{"formula": "rhombohedral boron monoselenide", "sg": "R-3m, #166", "xc": "HSE06 hybrid DFT", "remark": "doubtful: it includes the strain energy of another functional's geometry", "enthalpy of formation [eV/atom]": -0.22}
{"formula": "orthorhombic Mo3TaTi2", "sg": "Cmmm, #65", "xc": "r2SCAN meta-GGA", "density of electronic states g(E) within roughly 0.2 eV on either side of the Fermi level [states/eV per atom]": 1.457}
{"formula": "tetragonal magnesium thiogallate", "sg": "P-42m, #111", "xc": "r2SCAN meta-GGA", "lowest ω_opt(Γ) (< 0 if imaginary) [cm^-1]": 107.8}
{"formula": "tetragonal ZnMgO2", "sg": "P-4m2, #115", "xc": "DFT (PBEsol)", "remark": "without LO-TO splitting", "highest-frequency Γ mode without LO–TO splitting [cm^-1]": 537}
{"formula": "tetragonal GeSi4C5", "sg": "I-4m2, #119", "xc": "PET-OMAD-S (machine-learned potential)", "incompressibility [GPa]": 206}
{"formula": "tetragonal Co3Fe2Mn", "sg": "P4/mmm, #123", "case": "-1.2% biaxial strain in the (110) plane", "xc": "r2SCAN+rVV10", "density of electronic states g(E) within roughly 0.2 eV on either side of the Fermi level [states/eV per atom]": 0.174, "degree of spin polarisation around EF [%]": 67.27, "largest single-site spin moment (m_max) [μ_B]": 3.329, "strain energy Es [meV atom⁻¹]": 4.810, "average in-plane stress (σxx + σyy)/2 (tensile > 0) [GPa]": -5.817}
{"formula": "PtZn2In", "sg": "I-4m2", "xc": "SevenNet-0 (machine-learned potential)", "V/N [Å^3/atom]": 16.5}
{"formula": "W2CoRh", "sg": "Pmm2", "xc": "DFT (PBEsol)", "V/N [Å^3/atom]": 13.7}
{"formula": "MgHgSe2", "sg": "I-42d", "case": "+2% uniaxial strain along [001], other dimensions held", "xc": "DFT (PBEsol)", "lowest ω_opt(Γ) (< 0 if imaginary) [cm^-1]": 29.89}
{"formula": "iron pyrite (FeS2)", "xc": "DFT (PBEsol)", "V/N [Å^3/atom]": 12.6, "lab value": "volume = 13.25 Å³/atom (diffraction)"}
{"formula": "triclinic Ba4Ge2SeS7", "sg": "P1, #1", "xc": "SCAN", "remark": "doubtful: it includes the strain energy of another functional's geometry", "enthalpy of formation [eV/atom]": -1.69}
{"formula": "LiNi2IO6", "sg": "R3", "xc": "mTASK", "largest single-site spin moment (m_max) [μ_B]": 1.738}
{"formula": "rhombohedral WNbTa2O6", "sg": "R3, #146", "xc": "DFT (PBEsol)", "V/N [Å^3/atom]": 11.1}
{"formula": "tetragonal Al2Ni4TiSc", "sg": "P4/mmm, #123", "xc": "r2SCAN+SOC", "calculated bandgap energy [eV]": 0.00}
{"formula": "tetragonal In2Ba3O6", "sg": "I4/mmm, #139", "xc": "HSE06 hybrid DFT", "calculated bandgap energy [eV]": 2.10, "lab value": "band gap = 2.8 eV (tetragonal, powder)"}
{"formula": "tetragonal lithium gallate", "sg": "I-42d, #122", "xc": "DFT-LDA", "enthalpy of formation [eV/atom]": -2.32}